Simulation summary

HSE06 run on LiErSe2 (R-3m) (remark: 4f levels left out) finished: calculated smallest direct gap = 3.73 eV, calculated electronic band gap E_g with SOC included = 2.30 eV
G₀W₀@r²SCAN (with r²SCAN's spin-orbit coupling added) run on MgInSbTe (R3m) finished: smallest direct bandgap in single-shot GW (G₀W₀) with spin–orbit effects = 1.12 eV, calculated minimum direct gap minus fundamental gap from G0W0 with spin-orbit coupling = 0.00 eV
HSE06 with spin-orbit coupling run on BiTeBr (P3m1) finished: E_g,dir − E_g (HSE06+SOC) = 0.03 eV, HSE06 band gap reduction due to spin-orbit coupling = 1.09 eV
r2SCAN run on MgWO4 (C2/m) finished: net spin moment = 0.0 μB/atom
r2SCAN run on BiSb3 (R-3m) finished: bulk modulus B_0 = 32 GPa
r2SCAN run on tantalum oxyphosphate (TaO(PO4)) (Cc) finished: volume = 13 Å³/atom [experimental value: TaO(PO4) (P21/c): volume 14.08 Å³/atom (diffraction)]
r²SCAN+DMFT at 600 K with U = 7.8 eV and no U on the anions, paramagnetic, at long wavelengths run on HgNiMn2O6 (R-3), u: 7.8, double counting: following, bands: r2scan, kelvin: 600, wavelength: 633 finished: zero-frequency electronic refractive index n(0) within DMFT = 2.71
r²SCAN0 run on scandium tantalate (ScTaO4) (C2/m) finished: net spin moment = 0.0 μB/atom
r2SCAN run on Ti7Cd3C4 (R-3m) finished: E_form = -0.7 eV atom⁻¹
r2SCAN run on CuAu2TaTe4 (P31) finished: E_form = -0.3 eV atom⁻¹
r2SCAN run on CsRh5S8 (C2/m) finished: bulk modulus B_0 = 78 GPa
phonons alone in PBEsol, with the spins held in order, at 300 K run on Mn2FeB4 (Immm) finished: electron-phonon resistivity ρ_e-ph at T = 300 K = 69.37 uOhm cm, phonon-limited electron mean free path at 300 K = 1.7 nm
r2SCAN run on MgAg4Zn3 (Im-3m) finished: density ρ = 8.45 g cm⁻³, E_hull (compound itself excluded from the hull) = 22 meV per atom, electronic density of states at the Fermi level N(E_F) = 0.25 per eV per atom
r2SCAN run on Mn3CoB4 (Imm2) finished: bulk modulus B_0 = 249 GPa
PBEsol run on HgZnSe2 (Pna21), temperature: 300 (remark: without scattering by electrons) finished: κ_L in the highest-conductivity direction (BTE, PBEsol, 300 K) = 1.39 W/m-K, PBEsol-BTE mean phonon thermal conductivity at 300 K neglecting phonon-isotope scattering = 1.29 W/m-K, a-axis lattice thermal conductivity at 300 K (BTE, PBEsol) = 1.22 W/m-K, BTE-calculated LTC parallel to the b axis at 300 K using the PBEsol functional = 1.39 W/m-K, phonon contribution to the thermal conductivity along c at 300 K (Peierls–Boltzmann equation, GGA-PBEsol) = 1.24 W/m-K
r²SCAN+rVV10 run on CdZnIn4Sn2As8 (P-4), (001) surface, same facet, different termination finished: specific surface energy = 0.9 J/m²
r2SCAN run on BaInP (Pnma) finished: calculated Kane energy parameter of the lowest vertical band-to-band transition = 0.00 eV
strained cells' stresses (r²SCAN+rVV10) run on aluminum monotelluride (AlTe) (P63/mmc), temperature: 300, bands: hse06, carriers: electrons, doping: 19 finished: AMSET input longitudinal modulus = 46 GPa
r²SCAN+rVV10 run on Ag3Cd3Ga11Te20 (P1) finished: volume = 31 Å³/atom
r2SCAN run on silver metasilicate (Ag2SiO3) (Cmc21) finished: volume = 13 Å³/atom [experimental value: Ag2SiO3 (P212121): volume 13.35 Å³/atom (diffraction)]
Boltzmann equation in the hybrid HSE06, with K's mass set to 6.9 run on potassium yttrium tetrafluoride (KYF4) (P4/mmm), temperature: 300, mass of: K, mass: 6.9 finished: relative coherence contribution to the lattice thermal conductivity at 300 K (BTE, HSE06, mass of one element modified) = 7.00 %, four-phonon scattering fraction for heat-carrying phonons at 300 K (BTE, HSE06, one element's mass changed) = 7.0 %, MFP above which phonons carry half of the heat at 300 K (HSE06 Boltzmann transport, mass of one element altered) = 10.6 nm, a-axis lattice thermal conductivity at 300 K (BTE, HSE06, atomic mass of one element modified) = 6.30 W/m-K, b-axis lattice thermal conductivity κ_lat at 300 K with mass substitution on one element (HSE06, phonon BTE) = 6.30 W/m-K, κ_lat,c (300 K, BTE, HSE06, mass substitution on one element) = 2.47 W/m-K
r²SCAN+rVV10 run on KAgGaAlO4 (P21) finished: elastic shear modulus = 30 GPa, Young's modulus = 80 GPa
HSE06 run on beryllium diphosphide (BeP2) (I41/a) finished: volume = 16 Å³/atom
r²SCAN with spin-orbit coupling run on Ag2MgTe2 (Fdd2) finished: r2SCAN VBM valley splitting = 0.000 meV